| compound | symmetry | method | isotropic shear modulus [GPa] | effective isotropic Young modulus Y [GPa] | isotropic Poisson ratio ν | c11 [GPa] | c12 [GPa] | c13 [GPa] | experiment |
|---|---|---|---|---|---|---|---|---|---|
| Pt | Fm-3m, No. 225 | PBE | 51.4 | 144 | 0.403 | 306 | 220 | 220 | shear modulus = 61 GPa (fcc), Young's modulus = 171 GPa (fcc, 293 K, static), Poisson's ratio = 0.39 (fcc, 293 K), C11 = 346.7 GPa (single crystal, 300 K), C12 = 251 GPa (cubic, single crystal, 298 K) |
| diaspore (AlO(OH)) | Pnma, No. 62 | LAK | 119 | 283 | 0.192 | 333 | 97.9 | 70.3 | shear modulus = 117.2 GPa (by Brillouin spectroscopy, on a single crystal) |